Computed values

Crystal & Symmetry & Functional & Result & observed \\
\hline
Co3Mn & R-3m, #166 & optB86b-vdW & density of states within about 0.2 eV of the Fermi level 1.723 states/eV per atom; mean Fermi velocity 2.083 10⁵ m/s; spin polarisation near the Fermi level -17.56 %; largest spin moment on one atom 1.801 μB & Co0.75Mn0.25 (alloy, Fm-3m): ordered moment 0.6 μB (for Co, average moment) \\
In2MgTe4 & P-42m, #111 & HSE06 & calculated band gap 1.61 eV & - \\